DFT results

Crystal	Space group	Method	Result	measured
RbVO2F2	Amm2	r2SCAN	net spin moment 0.0 μB per atom	-
Lu2Te4O11	C2/c	r2SCAN+rVV10	net spin moment 0.0 μB per atom	-
LiNiCuSi	F-43m	r2SCAN	ρ(300 K) 6 micro-ohm cm	-
Sn2Na3Cl7	P1	r2SCAN+rVV10	density ρ 2.77 g cm⁻³; formation energy with respect to competing phases 48 meV atom⁻¹; atomisation energy per atom 3.26 eV per atom	-
SnIn2ZnN4	I-4	r2SCAN	net spin moment 0.0 μB per atom	-
OsLa2N4	I4/mmm	r2SCAN	ρ(300 K) 36 micro-ohm cm	-
PbIF (lead fluoroiodide)	P4/nmm	r2SCAN+rVV10	V/N 26 A^3/atom	volume 26.33 Å³/atom (293 K, diffraction)
Rb3SeS2	P-62m	HSE06	calculated band gap Eg 2.1 eV	-
HgNi3CsS2	R-3m	r2SCAN	calculated band gap Eg 0.0 eV	-
CuTeS	P213	r2SCAN, from the optical spectrum	free-carrier plasma energy 3.15 eV	-
YLuB2O6	P-1	r2SCAN	V/N 11 A^3/atom	-
IrMgAs	Pnma	r2SCAN+rVV10	formation enthalpy -0.5 eV per atom	-